* RbH (Fm-3m), on the lattice of CsH: DFT (PBEsol) calculated lowest direct band-gap energy E<sub>dir</sub> 2.768 eV [measured: unstrained RbH (Fm-3m): band gap 4.91 eV (powder, optical transmission)]
* Co3PdNi2 (P3m1): DFT (PBEsol) lattice parameter a 2.529 Å, unit-cell parameter c 12.20 Å, crystal density 9.850 g/cc, average nearest-neighbor distance ⟨d<sub>NN</sub>⟩ 2.440 Å
* Ge<sub>2</sub>ZrNbO<sub>6</sub> (Pmm2), at 3 GPa: PET-MAD-S 1.6 (machine-learned potential) volume per atom 13.3 Å³ per atom
* NbW<sub>2</sub>MoSe<sub>8</sub> (Pmm2), -3.6% uniaxial strain along [001]: MS2 (remark: doubtful: the average over energy may be far from the value at the Fermi level itself, and can even change the other way) density of electronic states g(E) within roughly 0.4 eV on either side of the Fermi level 0.275 states/eV per atom
* ordered PbGe<sub>0.5</sub>Sn<sub>0.5</sub> (R3m): PET-MAD-S 1.6 (machine-learned potential) single-crystal elastic constant C44 13.84 GPa, VRH Poisson's ratio 0.329, longitudinal wave velocity of the polycrystalline aggregate 2.945 km s⁻¹, transverse elastic wave velocity in the polycrystal 1.488 km s⁻¹, Debye temperature (elastic) 151.2 K
* SnTi<sub>3</sub>O<sub>8</sub> (P-4): r²SCANh calculated lowest direct band-gap energy E<sub>dir</sub> 5.053 eV
* ordered Cd<sub>0.1</sub>Zn<sub>0.9</sub> (Amm2): DFT-LDA (remark: doubtful: the k-mesh, or the interpolation on it, may be too coarse) density of electronic states g(E) within roughly 0.2 eV on either side of the Fermi level 0.253 states/eV per atom
* Y<sub>3</sub>ScP<sub>4</sub> (Pm-3m): DFT (PBEsol) calculated band gap E<sub>g</sub> 0.00 eV
* AgNbS3 (R3c): DFT (PBEsol) (remark: without LO-TO splitting) highest Γ-point phonon frequency 431 cm⁻¹
* SiO<sub>2</sub> (Ima2), -2.4% biaxial strain in the (001) plane: non-SCC DFTB (tight binding) total energy per atom referenced to zero strain 7.807 meV per atom, mean in-plane stress σ<sub>∥</sub> (positive = tensile) -3.112 GPa
* Sr2AlTaS6 (C2/m): DFT (PBEsol) heat of formation -1.42 eV per atom
* Na<sub>3</sub>ScF<sub>2</sub>Cl<sub>4</sub> (I4/mmm): HSE03 calculated lowest direct band-gap energy E<sub>dir</sub> 5.528 eV
* rock salt YS: PET-MAD-S 1.6 (machine-learned potential) (remark: without LO-TO splitting) highest Γ-point phonon frequency 284 cm⁻¹
* Gd<sub>6</sub>WO<sub>12</sub> (R-3): PBE+U volume per atom 14.5 Å³ per atom
* Cr<sub>2</sub>AlB<sub>2</sub> (Cmmm): DFT (PBEsol) density of electronic states g(E) within roughly 0.2 eV on either side of the Fermi level 0.475 states/eV per atom, Drude plasma energy ħω_p averaged over directions 3.586 eV, (ρλ)_avg over directions 12.58 10⁻¹⁶ Ω m²
* NiFe (R-3m): DFT (PBE) (remark: doubtful: it includes the strain energy of another functional's geometry) energy per atom referenced to the P-6m2 structure -2.72 meV per atom